Simulation summary

compound, symmetry, case, method, result, measured
YCr4Mn4Fe4, #139, -, PBE, magnetic moment 0.32 μB per atom, -
InGaN2, #156, -, PBEsol, density 6.586 g/cm³; mean distance to the nearest neighbour 1.993 Å; lattice constant a 3.354 Å; lattice constant c 5.500 Å; mean distance from the N site to its 4 nearest neighbours 2.059 Å, -
HfZrTa2S8, P2/m, -3% uniaxial strain along [010], PBE+D3(BJ), lattice constant a 6.043 Å; lattice constant b 3.343 Å; lattice constant c 11.54 Å; density 6.328 g/cm³; mean distance to the nearest neighbour 2.475 Å; shortest distance from S to its first shell of neighbours 2.463 Å, -
moissanite-6H (silicon carbide), -, +0.8% biaxial strain parallel to (0001), Vashishta (force field), volume 10.4 Å³ per atom, "unstrained SiC (6-layer polytype, P63mc): volume 10.36 Å³/atom (diffraction)"
ZrAl2Sn, #25, under uniaxial strain of -2% in the [100] direction, PET-OMat-S (machine-learned potential), volume 20.1 Å³ per atom, -
CoRuPt2Ni4, #47, -, LDA, volume 11.7 Å³ per atom, -
gamma-indium monoselenide, #160, -, GLLB-SC, hole mass (harmonic mean over directions) 0.178 m_e, "hole mass 0.17 m_e (γ, along c, photoluminescence)"
GeSiS4, I-4, -, PBE, hole mass (harmonic mean over directions) 1.139 m_e, -
cubic barium metaplumbate, -, -, LDA, lattice constant a 4.252 Å; density 8.481 g/cm³; mean distance to the nearest neighbour 2.302 Å, "a = 4.273 Å (cubic perovskite), density 8.3 g/cm³ (perovskite)"
InAl3N4, #156, +2% biaxial strain parallel to (0001), HSE06@PBE, calculated band gap 2.44 eV, -
sodium thioantimonite (Na3SbS3), #161, -, PBEsol, formation energy -0.88 eV per atom, -
Pb2HfZrO6, #160, -, MACE-MPA-0 (machine-learned potential), formation energy -2.66 eV per atom, -